Li2CoTi4O4(AsO4)4 (space group P1) was studied in r2SCAN+U, where its shear elastic modulus equals 52 GPa and its tensile modulus equals 131 GPa.

Within DFT-LDA, Ti3NbC2 (space group R-3m) is found to have a shear elastic modulus of 60 GPa and a tensile modulus of 162 GPa.

Y2Au2In (space group P4/mbm) was studied in r2SCAN meta-GGA, where its shear elastic modulus equals 35 GPa and its tensile modulus equals 92 GPa.

Pd7Al3 (space group C2/m) was studied in r2SCAN meta-GGA, where its shear elastic modulus equals 62 GPa and its tensile modulus equals 166 GPa.

TaNb5C6 (space group C2/m) was studied in r2SCAN meta-GGA, where its shear elastic modulus equals 217 GPa and its tensile modulus equals 530 GPa.

Within r2SCAN meta-GGA, Ca3Al3N5 (space group P-1) is found to have a shear elastic modulus of 65 GPa and a tensile modulus of 165 GPa.

Y5Nb2O12 (space group P-1) was studied in r2SCAN meta-GGA, where its shear elastic modulus equals 74 GPa and its tensile modulus equals 191 GPa.

Na3AgS2 (space group Ibam) was studied in r2SCAN meta-GGA, where its shear elastic modulus equals 15 GPa and its tensile modulus equals 39 GPa.

Within r2SCAN meta-GGA, BaZn11 (space group I41/amd) is found to have a shear elastic modulus of 58 GPa and a tensile modulus of 139 GPa.

Within r2SCAN meta-GGA, Ba2Cu2ThTe5 (space group C2/m) is found to have a shear elastic modulus of 20 GPa and a tensile modulus of 52 GPa.

Li2Cu4S3 (space group C2/m) was studied in r2SCAN meta-GGA, where its shear elastic modulus equals 26 GPa and its tensile modulus equals 67 GPa.

ScMo (space group P4/nmm) was studied in DFT (PBEsol), where its shear elastic modulus equals 56 GPa and its tensile modulus equals 141 GPa.

Within r2SCAN meta-GGA, eta-MgZn2 (space group P63/mmc) is found to have a shear elastic modulus of 42 GPa and a tensile modulus of 107 GPa. Experiment gives MgZn2 (P63/mmc) a shear modulus of 32.6 GPa (single crystal, Hill average of measured single-crystal elastic constants) and a Young's modulus of 68.65 GPa (hexagonal Laves, polycrystal).

Within r2SCAN meta-GGA, LaSbO (space group P21/m) is found to have a shear elastic modulus of 27 GPa and a tensile modulus of 70 GPa.

Within r2SCAN+rVV10, tin(II) tungstate (space group Pnna) is found to have a shear elastic modulus of 40 GPa and a tensile modulus of 105 GPa.

Rb2Zn3S4 (space group Ibam) was studied in r2SCAN+rVV10, where its shear elastic modulus equals 19 GPa and its tensile modulus equals 49 GPa.

SrMn2(PO4)2 (space group P-1) was studied in r2SCAN+U, where its shear elastic modulus equals 30 GPa and its tensile modulus equals 80 GPa.

Ra4OF6 (space group P42/nmc) was studied in r2SCAN meta-GGA, where its shear elastic modulus equals 18 GPa and its tensile modulus equals 47 GPa.

Within r2SCAN+rVV10, OsAl3 (space group P42/mnm) is found to have a shear elastic modulus of 82 GPa and a tensile modulus of 205 GPa.

Within r2SCAN meta-GGA, HfZrIr (space group Fmmm) is found to have a shear elastic modulus of 40 GPa and a tensile modulus of 110 GPa.

Within r2SCAN meta-GGA, Mn5Ni (space group Amm2) is found to have a shear elastic modulus of 58 GPa and a tensile modulus of 144 GPa.

TaNi5 (space group C2/m) was studied in r2SCAN+rVV10, where its shear elastic modulus equals 97 GPa and its tensile modulus equals 256 GPa.

CrTeCl (space group P3m1) was studied in r2SCAN+rVV10, where its shear elastic modulus equals 16 GPa and its tensile modulus equals 40 GPa.

Within r2SCAN meta-GGA, Sc3P2Se (space group P-3m1) is found to have a shear elastic modulus of 68 GPa and a tensile modulus of 165 GPa.

SrRh3Sb2 (space group C2/m) was studied in r2SCAN meta-GGA, where its shear elastic modulus equals 53 GPa and its tensile modulus equals 138 GPa.

Within r2SCAN meta-GGA, CeRuPN (space group P4/nmm) is found to have a shear elastic modulus of 52 GPa and a tensile modulus of 134 GPa.

Hg2GeTe4 (space group I-42m) was studied in r2SCAN+rVV10, where its shear elastic modulus equals 12 GPa and its tensile modulus equals 32 GPa.

Within DFT (PBEsol), LaAu2 (space group Imma) is found to have a shear elastic modulus of 17 GPa and a tensile modulus of 49 GPa.

FeSi-type osmium monosilicide (space group P213) was studied in r2SCAN+rVV10, where its shear elastic modulus equals 90 GPa and its tensile modulus equals 240 GPa.

Mg3Nb6O11 (space group P-3m1) was studied in r2SCAN+rVV10, where its shear elastic modulus equals 95 GPa and its tensile modulus equals 246 GPa.

Within r2SCAN meta-GGA, tristrontium tungstate (space group R-3) is found to have a shear elastic modulus of 39 GPa and a tensile modulus of 103 GPa.

Within DFT-LDA, Ca2Pt2Ge (space group C2/c) is found to have a shear elastic modulus of 40 GPa and a tensile modulus of 105 GPa.